DFT results

Sc2SiTe (space group P63/mmc) | r²SCAN | bulk modulus 73 GPa
Sc5SbS4 (space group Immm) | r2SCAN+rVV10 | bulk modulus 97 GPa
Y3AgN (space group Pm-3m) | r²SCAN | bulk modulus 88 GPa
NaAlI4 (space group Pnma) | r2SCAN+rVV10 | bulk modulus 11 GPa
RhHf7(P2O7)8 (space group P1) | r²SCAN | bulk modulus 26 GPa
half-Heusler ScNiSb | r²SCAN | bulk modulus 113 GPa
Pr2GaSe (space group Cmcm) | r²SCAN | bulk modulus 68 GPa
Cd2Sb2O7 (space group Imma) | r²SCAN | bulk modulus 172 GPa
aragonite CaCO3 | r2SCAN+rVV10 | bulk modulus 82 GPa; vs lab value: bulk modulus = 65.4 GPa (aragonite, powder, 298 K, high-pressure synchrotron X-ray diffraction)
CuRuO4 (space group Cmmm) | r²SCAN | bulk modulus 206 GPa
Li2PtO2 (space group Immm) | r²SCAN | bulk modulus 103 GPa
Cs3Co(NO2)6 (space group Fm-3) | r2SCAN+rVV10 | bulk modulus 25 GPa
CsTl4Bi2 (space group Cmmm) | r2SCAN+rVV10 | bulk modulus 27 GPa
Hg3Zn2Se4S (space group Imm2) | r2SCAN+rVV10 | bulk modulus 60 GPa
NaLi2MnO4 (space group Pmn2_1) | r2SCAN+U | bulk modulus 60 GPa
Gd5Pb3 (space group P6_3/mcm) | r2SCAN+rVV10 | bulk modulus 59 GPa
Ag2HfS3 (space group Cmce) | r²SCAN | bulk modulus 77 GPa
BaW31 (space group Fm-3m) | r²SCAN | bulk modulus 291 GPa
Cd3In2Te6 (space group R3) | r2SCAN+rVV10 | bulk modulus 29 GPa
Ag2Al13 (space group P-1) | r²SCAN | bulk modulus 94 GPa
YPdZn (space group Pnma) | r²SCAN | bulk modulus 97 GPa
ReSb7As24Te48 (space group Cm) | r2SCAN+rVV10 | bulk modulus 23 GPa
CaPb3Se4 (space group Cmmm) | r2SCAN+rVV10 | bulk modulus 54 GPa
CaGeSe2 (space group Pnma) | r2SCAN+rVV10 | bulk modulus 25 GPa
Ca(N3)2 (space group Fddd) | r²SCAN | bulk modulus 52 GPa; vs lab value: bulk modulus = 31 GPa
Nb5Ga2Sb (space group I4/mcm) | r²SCAN | bulk modulus 179 GPa
ScNiSi3 (space group Cmmm) | r2SCAN+rVV10 | bulk modulus 138 GPa
CsNi(SCN)3 (space group P2_1/c) | r2SCAN+rVV10 | bulk modulus 20 GPa
HoMgGe (space group P-62m) | r²SCAN | bulk modulus 72 GPa
LaNi4Pt (space group Cmmm) | r2SCAN+rVV10 | bulk modulus 164 GPa
NiRhSi2 (space group Pmc2_1) | r²SCAN | bulk modulus 192 GPa
AuSn8W7O32 (space group P1) | r²SCAN | bulk modulus 68 GPa